Calculated properties

Q: What does GGA-PBEsol give for ZnVO3 [Pnma]?
A: The volume is 9.4 A^3/atom.

Task: estimate the r2SCAN meta-GGA result for A-type Sm2O3.
Answer: volume 14.5 A^3/atom
When Sm2O3 (C2/m) is measured, the volume is 14.97 Å³/atom (diffraction).

Q: What does SevenNet-0 (machine-learned potential) give for GeSi2 [P21/m]?
A: The volume is 21.4 A^3/atom.

Task: estimate the vdW-DF-C09 result for Sr2CuS3 [Immm].
Answer: volume 23.1 A^3/atom

Q: What does rigid-ion Morse (force field) give for SrSnO3 [R-3c]?
A: The volume is 13.4 A^3/atom.
Measurements on SrSnO3 (Pnma) find a volume of 13.13 Å³/atom (diffraction).

Q: What does HSE06+D3 give for HfSn4SSe9 [Cm]?
A: The volume is 26.3 A^3/atom.

Task: estimate the r2SCAN meta-GGA result for V2Mo3 [R-3m].
Answer: volume 14.7 A^3/atom

Task: estimate the MACE-MPA-0 (machine-learned potential) result for TiVS4 [I41md].
Answer: volume 18.4 A^3/atom

Q: What does SevenNet-l3i5 (machine-learned potential) give for Nb3Hf3GeSi2 [P-62m]?
A: The volume is 18.1 A^3/atom.

Q: What does PET-MAD-S 1.6 (machine-learned potential) give for Sc2ZnN [Cmcm]?
A: The volume is 15.0 A^3/atom.

Q: What does DFT-LDA give for Nb4Fe2NiPtSn4 [I-4]?
A: The volume is 17.6 A^3/atom.

Q: What does MACE-MPA-0 (machine-learned potential) give for TiMo2CrC4 [Pmm2]?
A: The volume is 9.9 A^3/atom.

Q: What does r²SCAN+D3(BJ) give for CaAg2SiSe4 [I222]?
A: The volume is 23.7 A^3/atom.

Task: estimate the PET-OMat-S (machine-learned potential) result for PbSnS2 [P-3m1].
Answer: volume 26.0 A^3/atom

Q: What does GGA-PBEsol give for Zr4NbGa3 [I4/mcm]?
A: The volume is 18.7 A^3/atom.

Q: What does r2SCAN meta-GGA give for La2YMn4Sn4 [Immm] (remark: not the ground state)?
A: The volume is 24.2 A^3/atom.